DFT results

[RPBE] LaFe2Si2 (lanthanum iron silicide) (I4/mmm): mean atomic volume = 16.8 Å^3/atom
[PBEsol] Ge5Si (P3m1), (0001) biaxial strain, ε = -1%: mean atomic volume = 22.1 Å^3/atom
[SevenNet-l3i5 (machine-learned potential)] Ti-Ta-Nb-Ru compound TiTaNbRu3 (Pmm2): mean atomic volume = 15.8 Å^3/atom
[MACE-MPA-0 (machine-learned potential)] BiP6 (bismuth phosphide) (C2/m): mean atomic volume = 20.5 Å^3/atom
[PBEsol] La2GaAlO6 (I4/m): mean atomic volume = 11.2 Å^3/atom
[r2SCAN] TaVS5 (I4mm): mean atomic volume = 31.5 Å^3/atom
[SevenNet-l3i5 (machine-learned potential)] MnRuAs (P-62m), +3% biaxial strain in the (0001) plane: mean atomic volume = 15.2 Å^3/atom; vs experiment: unstrained MnRuAs (P-62m): volume 14.76 Å³/atom (diffraction)
[PBEsol] SiC (P63mc), -1% biaxial strain in the (0001) plane: mean atomic volume = 10.2 Å^3/atom; vs experiment: unstrained SiC (R3m): volume 10.35 Å³/atom (diffraction)
[PBEsol] CuPt-ordered GaAs0.5Sb0.5: mean atomic volume = 25.6 Å^3/atom
[optB88-vdW] ordered InCl0.75Br0.25 (P4/mmm), 1.5 GPa: mean atomic volume = 27.1 Å^3/atom
[PET-OMat-S (machine-learned potential)] Zr-Co-Ni-In compound Zr2CoNiIn (Cmmm): mean atomic volume = 17.2 Å^3/atom
[PBEsol] Zn8S2Se3Te3 (Pm): mean atomic volume = 23.5 Å^3/atom